Relaxed structures from a DFT study of interstitial Au in PbZrO3 (Pbam)

They can include metastable forms and reference structures, such as a clean host or a free molecule. Learned potentials proposed many of the starting structures, and made any amorphous part.

A periodic cell (1 Au, 48 O, 16 Pb and 16 Zr atoms, charge -4, net moment 1 μB), relaxed in DD-RSH-CAM:
81
Lattice="-5.9157 0 8.2202 5.9157 0 8.2202 0 11.8259 0" pbc="T T T"
O -0.011 0.002 1.712
Zr 1.425 4.488 2.025
Zr -1.439 7.343 2.025
O 0.208 2.832 2.07
O -0.217 8.991 2.065
O -0.009 5.911 2.236
O -1 1.365 4.112
Pb 1.292 1.752 4.106
O 1.685 4.128 4.109
Pb -1.894 4.571 4.102
Pb 1.88 7.252 4.116
O -1.7 7.697 4.11
Pb -1.306 10.072 4.113
O 0.986 10.461 4.107
O -2.931 5.881 5.801
O 2.923 5.937 5.801
O -0.005 5.914 5.983
Zr -1.558 1.449 6.11
O -0.223 8.992 6.147
Zr 1.55 10.368 6.104
O 2.961 0.016 6.219
O 0.203 2.834 6.155
Zr 1.425 4.482 6.194
Zr -1.438 7.337 6.193
O -2.969 11.803 6.211
O -2.784 3.103 6.263
O 3.163 3.133 6.323
O -3.19 8.682 6.312
O 2.756 8.7 6.277
O -0.004 11.824 6.507
Pb 1.115 1.437 8.12
Pb -1.115 10.376 8.12
O -1.386 1.733 8.173
Pb -1.77 4.061 8.239
Pb 4.145 4.072 8.2
O -4.204 4.566 8.23
O 1.706 4.573 8.208
O -1.726 7.258 8.208
O 4.196 7.251 8.231
Pb -4.16 7.763 8.2
Pb 1.756 7.753 8.239
O 1.367 10.086 8.168
Pb -4.813 1.447 8.32
O 4.534 1.739 8.27
O -4.544 10.092 8.266
Pb 4.788 10.386 8.318
O -0.004 11.824 9.549
O 0.126 2.903 10.144
O -2.74 3.143 10.128
O 2.738 8.692 10.115
O -0.127 8.913 10.14
O -2.962 0.022 10.227
O 3.146 3.125 10.162
Zr 1.386 4.482 10.235
Zr -1.401 7.348 10.238
O -3.146 8.722 10.175
O 2.939 11.81 10.22
Zr -1.454 1.44 10.31
Zr 4.352 1.456 10.335
O -0.015 5.907 10.327
Zr -4.372 10.375 10.329
Zr 1.446 10.374 10.308
O -2.998 5.945 10.638
O 2.979 5.888 10.637
Au -0.007 -0.001 12.329
Pb 1.879 1.79 12.316
O -1.885 1.888 12.332
O 1.583 4.146 12.328
Pb -1.828 4.235 12.319
Pb 1.813 7.59 12.341
O -1.597 7.68 12.331
O 1.872 9.936 12.327
Pb -1.892 10.034 12.343
O 0.001 5.918 14.332
Zr 1.44 10.384 14.348
Zr -1.46 1.45 14.352
Zr 1.387 4.477 14.421
Zr -1.4 7.342 14.424
O 0.113 2.912 14.518
O -0.14 8.922 14.516
O -0.01 0.002 15.11

A periodic cell (1 Au, 48 O, 16 Pb and 16 Zr atoms, charge -5), relaxed in DD-RSH-CAM:
81
Lattice="-5.9157 0 8.2202 5.9157 0 8.2202 0 11.8259 0" pbc="T T T"
O -0.172 8.995 1.958
Zr -1.454 1.428 2.073
Zr 1.465 4.473 2.128
Zr -1.389 7.447 2.055
O 0.068 2.884 2.241
O 0.052 5.935 2.159
O 0.004 11.773 2.169
Pb 1.288 1.752 4.047
Pb -1.849 4.504 3.971
O -1.66 1.474 4.065
O -1.628 7.715 4.068
O 1.368 10.126 4.132
O 1.721 4.036 4.218
Pb 1.764 7.354 4.333
Pb -1.08 10.305 4.28
O -3.002 5.896 5.32
O 0.094 2.726 5.805
O 3.014 5.815 5.866
O 0.084 5.984 5.881
O -0.013 11.729 5.979
Zr -1.519 1.405 6.138
Zr -1.504 7.341 6.131
O -0.278 9.006 6.13
O -2.83 11.608 6.084
O -3.088 2.766 6.234
Zr -4.356 10.365 6.161
Zr 1.569 10.407 6.178
Zr 1.319 4.426 6.28
O 2.724 8.652 6.304
O 3.014 11.734 6.263
O -3.179 8.625 6.416
O 2.969 2.954 6.61
O -1.513 1.276 8.23
O 4.744 1.276 8.23
Pb 1.605 1.697 8.235
Pb -4.267 1.838 8.238
Au -0.467 3.634 8.23
O -4.61 4.118 8.228
Pb 4.127 4.461 8.238
O 1.997 5.096 8.23
Pb -2.449 5.332 8.229
O 4.167 7.173 8.229
O -1.192 7.478 8.232
Pb 1.746 7.527 8.23
Pb -4.423 7.581 8.227
Pb -1.153 10.055 8.237
O 1.179 10.221 8.23
O -4.645 10.461 8.23
Pb 4.87 10.611 8.244
O 2.969 2.952 9.848
O -3.177 8.628 10.034
O -3.085 2.768 10.223
Zr 1.317 4.43 10.182
O 2.724 8.65 10.156
O 3.019 11.729 10.195
Zr -1.518 1.399 10.324
Zr -1.504 7.342 10.332
O -0.274 9.004 10.334
Zr -4.355 10.359 10.305
Zr 1.567 10.408 10.283
O -2.838 11.613 10.372
O -0.012 11.728 10.472
O 0.098 2.723 10.65
O 3.017 5.807 10.586
O 0.084 5.984 10.583
O -2.997 5.899 11.141
Pb 1.765 7.367 12.139
O 1.72 4.033 12.24
Pb -1.072 10.287 12.205
O 1.369 10.126 12.329
O -1.66 1.477 12.394
Pb 1.285 1.748 12.413
O -1.628 7.724 12.392
Pb -1.848 4.498 12.488
O 0.062 2.889 14.214
Zr 1.461 4.468 14.329
O 0.05 5.935 14.296
O 0.01 11.781 14.282
Zr -1.455 1.428 14.389
Zr -1.388 7.447 14.407
O -0.176 9.001 14.487

A periodic cell (1 Au, 48 O, 16 Pb and 16 Zr atoms, charge -5, net moment 2 μB), relaxed in DD-RSH-CAM:
81
Lattice="-5.9157 0 8.2202 5.9157 0 8.2202 0 11.8259 0" pbc="T T T"
O -0.124 8.94 2.002
Zr -1.495 1.435 2.086
Zr 1.381 4.425 2.083
O 0.009 5.9 2.137
Zr -1.394 7.447 2.065
O 0.003 11.758 2.184
O 0.027 2.841 2.309
O -1.67 1.408 4.079
Pb 1.264 1.752 4.074
Pb -1.87 4.539 4.06
O -1.673 7.644 4.099
O 1.484 10.105 4.121
O 1.717 4.067 4.183
Pb 1.829 7.415 4.242
Pb -1.141 10.425 4.303
O -2.959 5.847 5.571
O 0.062 2.763 5.785
O 3.024 5.786 5.843
O 0.106 6.019 5.928
O 0.017 11.755 5.921
O -0.245 9.058 6.046
O -2.786 11.577 6.093
Zr -1.526 1.427 6.161
Zr 4.421 1.432 6.156
Zr -1.433 7.399 6.173
Zr -4.366 10.37 6.155
Zr 1.571 10.389 6.164
O -3.123 2.721 6.267
Zr 1.347 4.455 6.26
O 2.72 8.623 6.275
O 3.041 11.695 6.286
O -3.155 8.635 6.424
O 2.942 2.917 6.587
O -1.455 1.247 8.229
O 4.761 1.243 8.231
Pb 1.59 1.72 8.234
Pb -4.337 1.773 8.238
Au -0.434 3.664 8.231
O -4.916 3.96 8.23
Pb 4.159 4.531 8.233
O 1.996 5.104 8.231
Pb -2.49 5.286 8.231
O 4.203 7.163 8.229
Pb 1.71 7.524 8.23
Pb -4.406 7.64 8.226
O -1.028 7.758 8.23
Pb -1.151 10.115 8.233
O 1.196 10.212 8.23
O -4.652 10.447 8.229
Pb 4.839 10.653 8.252
O 2.944 2.916 9.875
O -3.154 8.636 10.026
O -3.12 2.725 10.19
Zr 1.345 4.457 10.202
O 2.722 8.625 10.185
O 3.046 11.691 10.171
Zr -1.527 1.417 10.304
Zr -1.436 7.396 10.285
Zr -4.362 10.364 10.312
Zr 1.568 10.39 10.293
O -0.241 9.052 10.415
O -2.797 11.585 10.359
O 0.105 6.018 10.537
O 0.016 11.753 10.534
O 3.023 5.784 10.613
O 0.067 2.76 10.671
O -2.959 5.847 10.892
Pb 1.828 7.423 12.224
Pb -1.118 10.392 12.183
O 1.716 4.068 12.277
O 1.475 10.107 12.339
O -1.674 1.42 12.382
Pb 1.26 1.754 12.389
Pb -1.869 4.53 12.398
O -1.676 7.654 12.359
O 0.021 2.848 14.148
O 0.011 5.902 14.321
O 0.012 11.769 14.262
Zr 1.381 4.422 14.377
Zr -1.394 7.445 14.396
O -0.13 8.947 14.439

A periodic cell (48 O, 16 Pb and 16 Zr atoms), relaxed in HSE06:
80
Lattice="-5.9157 0 8.2202 5.9157 0 8.2202 0 11.8259 0" pbc="T T T"
O 0 -0.001 1.696
Zr 1.421 4.484 2.041
Zr -1.423 7.343 2.043
O 0.232 2.808 2.076
O -0.229 9.016 2.076
O -0.001 5.912 2.163
O -1.206 1.45 4.111
Pb 1.183 1.8 4.11
O 1.644 4.135 4.109
Pb -1.844 4.447 4.108
Pb 1.845 7.379 4.112
O -1.643 7.691 4.111
Pb -1.182 10.025 4.11
O 1.207 10.376 4.109
O -2.956 5.913 5.789
O 2.958 5.911 5.791
Zr -1.544 1.435 6.147
Zr 4.383 1.425 6.149
O 0.23 2.81 6.145
O 0.002 5.914 6.057
O -0.232 9.018 6.144
Zr 1.544 10.391 6.147
O 2.95 0.009 6.24
O -2.739 3.1 6.206
O 3.181 3.1 6.214
Zr 1.423 4.483 6.178
Zr -1.421 7.342 6.179
O -3.187 8.721 6.209
O 2.738 8.725 6.206
Zr -4.383 10.402 6.151
O -2.945 11.812 6.24
O 0.001 0.001 6.524
Pb -4.808 1.483 8.248
Pb 1.105 1.486 8.191
O -1.314 1.757 8.222
O 4.602 1.756 8.22
Pb -1.779 4.108 8.233
Pb 4.136 4.107 8.205
O -4.169 4.492 8.222
O 1.746 4.491 8.218
O -1.746 7.334 8.218
O 4.171 7.335 8.222
Pb -4.136 7.718 8.207
Pb 1.781 7.718 8.235
O -4.601 10.068 8.219
O 1.314 10.069 8.221
Pb -1.107 10.343 8.193
Pb 4.811 10.34 8.248
O 0.001 0 9.925
O -2.97 0.013 10.2
O -2.728 3.105 10.231
O 3.178 3.101 10.234
O -3.176 8.725 10.234
O 2.735 8.726 10.226
O 2.967 11.817 10.2
Zr -1.532 1.423 10.29
Zr 4.372 1.435 10.294
O 0.22 2.82 10.303
Zr 1.421 4.482 10.257
Zr -1.42 7.348 10.257
O -0.215 9.004 10.3
Zr -4.371 10.391 10.293
Zr 1.533 10.401 10.291
O -0.004 5.91 10.367
O 2.958 5.914 10.65
O -2.959 5.912 10.652
O -1.218 1.461 12.33
Pb 1.176 1.812 12.329
O 1.638 4.147 12.33
Pb -1.834 4.432 12.321
Pb 1.835 7.394 12.339
O -1.637 7.679 12.331
Pb -1.175 10.014 12.331
O 1.218 10.364 12.33
O 0.005 5.916 14.294
O 0.216 2.822 14.361
Zr 1.42 4.478 14.403
Zr -1.42 7.343 14.403
O -0.219 9.006 14.358
O 0 0 14.736

A periodic cell (48 O, 16 Pb and 16 Zr atoms), relaxed in DD-RSH-CAM:
80
Lattice="-5.9157 0 8.2202 5.9157 0 8.2202 0 11.8259 0" pbc="T T T"
O 0.008 0.005 1.863
Zr 1.418 4.488 2.033
Zr -1.386 7.358 2.022
O -0.034 5.878 2.143
O -0.194 8.98 2.129
O 0.191 2.861 2.159
Pb -1.829 4.376 3.893
Pb 1.146 1.808 4.023
O -1.235 1.498 4.12
O 1.657 4.161 4.127
O -1.651 7.652 4.119
Pb -1.134 9.997 4.082
O 1.24 10.318 4.125
Pb 1.884 7.42 4.152
O 2.967 5.92 5.848
O -2.941 5.898 5.973
Zr -1.544 1.438 6.132
Zr 4.364 1.436 6.134
O 0.047 5.941 6.113
Zr -4.35 10.38 6.131
Zr 1.556 10.398 6.139
O 0.214 2.819 6.184
O 3.177 3.085 6.221
Zr 1.42 4.484 6.183
Zr -1.43 7.294 6.168
O 2.728 8.72 6.207
O -0.231 9.021 6.168
O -2.956 0 6.27
O -2.779 3.034 6.282
O -3.14 8.768 6.27
O 2.988 11.799 6.258
O 0.008 11.819 6.51
Pb -4.786 1.538 8.03
Pb -1.102 10.275 8.082
Pb 4.844 10.312 8.074
Pb 1.071 1.506 8.15
O -1.294 1.726 8.238
O 4.612 1.74 8.228
Pb -1.828 4.083 8.191
Pb 4.129 4.08 8.2
O -4.197 4.418 8.233
O 1.752 4.441 8.228
O -1.703 7.397 8.229
O 4.184 7.4 8.221
Pb -4.079 7.739 8.205
Pb 1.801 7.721 8.183
O -4.618 10.097 8.233
O 1.317 10.065 8.225
O 0.015 0.005 10.03
O 2.957 0.004 10.229
Zr 1.399 4.48 10.242
O -3.156 8.735 10.238
Zr -1.544 1.398 10.288
Zr 4.405 1.377 10.273
O 0.219 2.835 10.33
O -2.744 3.083 10.269
O 3.21 3.127 10.276
Zr -1.424 7.343 10.255
O 2.722 8.698 10.284
Zr -4.375 10.412 10.288
Zr 1.532 10.427 10.275
O -2.951 11.818 10.271
O 0.03 5.94 10.377
O -0.193 8.98 10.356
O -2.949 5.903 10.621
O 2.963 5.914 10.626
Pb 1.863 7.432 12.142
O -1.213 1.488 12.338
Pb 1.16 1.815 12.285
O 1.662 4.167 12.334
Pb -1.878 4.396 12.268
O -1.643 7.671 12.347
Pb -1.147 10.008 12.262
O 1.244 10.328 12.335
O -0.001 5.895 14.343
O 0.247 2.789 14.393
Zr 1.455 4.515 14.381
Zr -1.397 7.311 14.399
O -0.232 9.026 14.402
O 0.009 0.004 14.733

A periodic cell (1 Au, 48 O, 16 Pb and 16 Zr atoms, charge -1), relaxed in r2SCAN with forces of up to 0.16 eV/Å left:
81
Lattice="-5.9157 0 8.2202 5.9157 0 8.2202 0 11.8259 0" pbc="T T T"
O 0.149 2.875 1.87
O -0.161 8.978 1.943
Zr 1.421 4.524 2.034
Zr -1.432 7.42 2.049
O -0.03 5.925 2.195
O 0.034 0.034 2.377
O -1.595 1.707 4.109
Pb 0.892 1.885 4.105
O 1.667 4.203 4.107
Pb -1.826 4.501 4.103
Pb 1.759 7.515 4.116
O -1.708 7.766 4.109
O 1.29 9.926 4.108
Pb -1.105 10.323 4.11
O -2.947 5.884 5.741
O 0.035 0.033 5.845
O 2.966 5.904 5.922
O -0.021 5.931 6.022
Zr -1.559 1.449 6.186
Zr 1.423 4.52 6.181
Zr -1.432 7.418 6.169
Zr -4.393 10.357 6.188
Zr 1.5 10.397 6.21
O -0.165 8.98 6.271
O -2.906 11.754 6.252
O 0.147 2.877 6.353
O 3.126 3.05 6.391
O -3.173 8.703 6.431
O 2.753 8.727 6.372
O -2.815 3.048 6.484
O 3.051 11.703 6.677
Pb 1.256 1.523 8.148
O -1.101 1.164 8.211
O 4.815 1.161 8.228
Pb -1.747 4.356 8.247
Pb 4.169 4.358 8.185
O -4.155 4.796 8.213
O 1.761 4.795 8.224
O -1.768 7.078 8.21
O 4.145 7.077 8.227
Pb 1.736 7.486 8.181
Pb 4.536 10.435 8.166
O -4.842 10.543 8.197
O 1.08 10.537 8.239
Pb -4.655 1.52 8.289
Pb -4.178 7.484 8.263
Pb -1.38 10.436 8.275
O -2.875 11.713 9.749
O 0.158 2.869 9.938
O -2.787 3.057 10.046
O 3.104 3.053 9.957
O 2.746 8.706 10.007
O -3.154 8.741 10.058
Zr 4.356 1.449 10.25
O -0.207 8.996 10.194
Zr -4.415 10.399 10.229
O 3.01 11.754 10.187
Zr -1.477 1.472 10.285
Zr 1.42 4.431 10.264
Zr -1.436 7.348 10.251
Zr 1.522 10.356 10.251
O -0.009 5.894 10.428
O -2.964 5.919 10.514
O 0.057 0.042 10.62
O 2.964 5.888 10.696
Au -2.907 0.224 12.328
Pb 1.229 1.464 12.327
O -0.976 2.139 12.329
O 1.647 4.034 12.328
Pb -1.759 4.457 12.325
Pb 1.801 7.387 12.332
O -1.715 7.647 12.33
Pb -0.988 10.038 12.331
O 1.481 10.055 12.329
O 0.06 0.042 14.031
O -0.003 5.898 14.228
Zr -1.474 1.472 14.372
Zr 1.421 4.43 14.393
Zr -1.435 7.345 14.408
O -0.21 8.998 14.463
O 0.156 2.87 14.719

A periodic cell (1 Au, 48 O, 16 Pb and 16 Zr atoms, charge -1), relaxed in r2SCAN with forces of up to 0.25 eV/Å left:
81
Lattice="-5.9157 0 8.2202 5.9157 0 8.2202 0 11.8259 0" pbc="T T T"
O 0.171 2.896 1.938
Zr 1.415 4.559 2.03
Zr -1.442 7.399 2.032
O 0.051 0.077 2.074
O -0.174 8.976 2.05
O -0.057 5.917 2.197
O -1.529 1.645 4.109
Pb 0.935 1.947 4.105
O 1.651 4.214 4.107
Pb -1.802 4.484 4.102
Pb 1.788 7.55 4.133
O -1.701 7.767 4.109
O 1.231 10.01 4.108
Pb -1.137 10.104 4.111
O -2.959 5.897 5.727
O 2.944 5.926 5.894
O -0.044 5.926 6.014
O 0.053 0.077 6.144
Zr -1.57 1.435 6.192
Zr 1.417 4.555 6.186
Zr -1.443 7.396 6.187
O -0.179 8.978 6.162
Zr -4.36 10.384 6.179
Zr 1.495 10.425 6.209
O 0.169 2.897 6.279
O 3.143 3.086 6.26
O -3.188 8.683 6.316
O 2.786 8.747 6.277
O -2.956 11.812 6.286
O -2.769 3.105 6.353
O 3.005 11.757 6.763
Pb 4.603 10.397 7.974
Pb 1.185 1.588 8.141
O -1.241 1.584 8.237
O 4.672 1.58 8.201
Pb -1.733 4.174 8.242
Pb 4.185 4.173 8.193
O -4.149 4.64 8.216
O 1.765 4.633 8.22
O -1.761 7.185 8.207
O 4.149 7.19 8.23
Pb 1.718 7.668 8.183
O -4.679 10.137 8.212
O 1.248 10.129 8.225
Pb -4.728 1.587 8.296
Pb -4.193 7.669 8.264
Pb -1.324 10.391 8.472
O -2.918 11.765 9.663
O 0.246 2.802 10.112
O 3.152 3.112 10.088
O 2.73 8.685 10.126
O -3.111 8.768 10.14
Zr 4.345 1.435 10.245
O -2.769 3.092 10.176
Zr 1.439 4.46 10.248
Zr -1.437 7.296 10.243
O -0.192 8.946 10.237
Zr -4.42 10.425 10.231
O -0.059 11.747 10.207
O 2.955 11.816 10.151
Zr -1.509 1.457 10.323
Zr 1.554 10.384 10.261
O -0.013 5.865 10.418
O -2.982 5.938 10.539
O 2.951 5.901 10.709
Au -2.927 0.137 12.326
Pb 1.299 1.735 12.326
O -0.929 2.031 12.329
O 1.651 4.041 12.328
Pb -1.791 4.409 12.328
Pb 1.818 7.397 12.328
O -1.684 7.614 12.33
Pb -0.993 9.908 12.33
O 1.416 10.194 12.33
O -0.008 5.868 14.24
Zr -1.506 1.457 14.331
Zr 1.44 4.457 14.407
Zr -1.434 7.294 14.418
O -0.198 8.949 14.42
O -0.056 11.75 14.447
O 0.239 2.808 14.55

A periodic cell (1 Au, 48 O, 16 Pb and 16 Zr atoms, charge -2, atomic moments summing to 0.6 μB), relaxed in r2SCAN with forces of up to 0.19 eV/Å left:
81
Lattice="-5.9157 0 8.2202 5.9157 0 8.2202 0 11.8259 0" pbc="T T T"
O 0.005 0.006 1.689
Zr 1.452 4.466 2.032
Zr -1.433 7.366 2.028
O -0.206 9.012 2.041
O 0.233 2.814 2.07
O 0.006 5.912 2.285
O -1.182 1.383 4.11
Pb 1.319 1.718 4.108
O 1.708 4.1 4.109
Pb -1.741 4.541 4.096
Pb 1.716 7.26 4.128
O -1.675 7.729 4.109
Pb -1.32 10.115 4.112
O 1.175 10.441 4.109
O -2.901 5.877 5.812
O 2.922 5.948 5.795
O 0.023 5.924 5.93
O 0.222 2.819 6.147
O -2.989 0.01 6.233
Zr -1.503 1.433 6.159
O -2.752 3.096 6.199
Zr 1.452 4.457 6.188
Zr -1.434 7.358 6.19
O 2.765 8.73 6.167
O -0.217 9.018 6.176
Zr 1.499 10.403 6.165
O 3.01 11.811 6.226
O 3.22 3.18 6.326
O -3.209 8.639 6.31
O 0.006 0.006 6.531
Pb -4.731 1.468 8.198
Pb 1.186 1.462 8.246
O -1.347 1.788 8.222
O 4.561 1.786 8.218
Pb 4.189 4.149 8.235
Pb -1.729 4.151 8.2
O -4.166 4.57 8.223
O 1.746 4.565 8.218
O -1.748 7.255 8.216
O 4.168 7.259 8.221
Pb -4.176 7.687 8.225
Pb 1.74 7.688 8.216
O -4.493 10.062 8.223
O 1.429 10.062 8.215
Pb 4.711 10.353 8.173
Pb -1.206 10.35 8.258
O 0.002 11.817 9.628
O -2.684 3.188 10.115
O 2.715 8.646 10.127
O 2.915 0.024 10.211
O 3.184 3.114 10.245
O -0.206 8.999 10.197
O -2.911 11.819 10.211
Zr 4.414 1.431 10.279
Zr -1.466 1.475 10.333
O 0.267 2.788 10.293
Zr 1.441 4.507 10.254
O -0.008 5.893 10.264
Zr -1.424 7.322 10.255
O -3.132 8.746 10.266
Zr 1.481 10.35 10.323
Zr -4.416 10.402 10.274
O 3.007 5.886 10.627
O -3.001 5.957 10.645
O -1.996 1.909 12.328
Pb 1.799 1.939 12.316
Pb -1.784 4.332 12.324
O 1.572 4.272 12.329
Pb 1.804 7.503 12.335
O -1.493 7.582 12.33
Pb -1.87 9.872 12.332
O 2 9.932 12.331
Au -0.017 11.776 12.333
Zr -1.469 1.478 14.324
Zr 1.481 10.351 14.338
O 0.246 2.805 14.381
Zr 1.441 4.502 14.403
O 0.01 5.913 14.396
Zr -1.422 7.32 14.405
O -0.22 9.01 14.456
O 0.005 11.823 15.028

A periodic cell (1 Au, 48 O, 16 Pb and 16 Zr atoms, charge -4, atomic moments summing to 0.6 μB), relaxed in r2SCAN:
81
Lattice="-5.9157 0 8.2202 5.9157 0 8.2202 0 11.8259 0" pbc="T T T"
O -0.214 9.069 1.932
O 0.239 2.744 2.021
Zr 1.471 4.438 2.109
O 0.061 5.982 2.091
O 0.025 0.007 2.51
Pb 1.225 1.358 4.108
O -1.485 1.819 4.11
Pb -1.013 4.157 4.108
O 2.055 4.452 4.113
Au -2.956 5.918 4.111
Pb 1.443 7.55 4.112
O -1.071 7.819 4.112
O 1.374 9.953 4.112
Pb -1.189 10.243 4.115
O 0.028 0.011 5.714
O 2.968 11.822 5.952
Zr 1.471 4.441 6.116
Zr -4.345 4.463 6.144
O 0.06 5.984 6.13
Zr -1.557 7.361 6.146
O -2.945 11.82 6.103
Zr -1.519 1.437 6.191
Zr 4.424 1.45 6.199
O 0.232 2.755 6.194
Zr -4.382 10.39 6.193
Zr 1.507 10.376 6.2
O -0.219 9.074 6.288
O -2.818 3.011 6.443
O 3.17 3.083 6.367
O 2.757 8.741 6.367
O -3.089 8.809 6.437
O 2.966 5.915 6.526
O -2.949 5.912 6.932
Pb 4.305 4.525 8.096
Pb 1.627 7.303 8.099
O -1.158 1.248 8.222
O 4.755 1.243 8.219
Pb -4.62 1.821 8.195
Pb 1.294 1.821 8.244
O 1.339 4.261 8.193
O -1.323 7.566 8.249
O 4.592 7.565 8.192
Pb -1.28 10.005 8.196
Pb 4.634 10.005 8.248
O -4.741 10.58 8.222
O 1.171 10.575 8.22
O -4.575 4.262 8.251
Pb -1.617 4.517 8.34
Pb -4.294 7.294 8.348
O 2.966 5.912 9.509
O -2.948 5.909 9.916
O 3.103 3.014 9.998
O 2.831 8.811 10.005
O -2.744 3.082 10.075
O -3.158 8.74 10.075
Zr -1.493 1.448 10.241
Zr 4.397 1.434 10.249
O 0.231 2.753 10.153
O -0.221 9.072 10.247
Zr -4.41 10.373 10.242
O 2.959 0.005 10.339
Zr 1.572 4.464 10.296
O -0.04 5.845 10.314
Zr -1.456 7.383 10.325
Zr 4.36 7.362 10.298
Zr 1.533 10.387 10.251
O -2.954 0.002 10.489
O -0.013 11.815 10.728
Pb 1.203 1.58 12.325
O -1.361 1.872 12.33
O 1.088 4.006 12.331
Pb -1.429 4.274 12.329
O -2.038 7.374 12.329
Pb 1.018 7.67 12.334
O 1.5 10.009 12.332
Pb -1.208 10.46 12.334
O -0.01 11.819 13.932
O -0.041 5.847 14.35
Zr -1.456 7.386 14.334
O -0.227 9.083 14.421
O 0.226 2.758 14.511
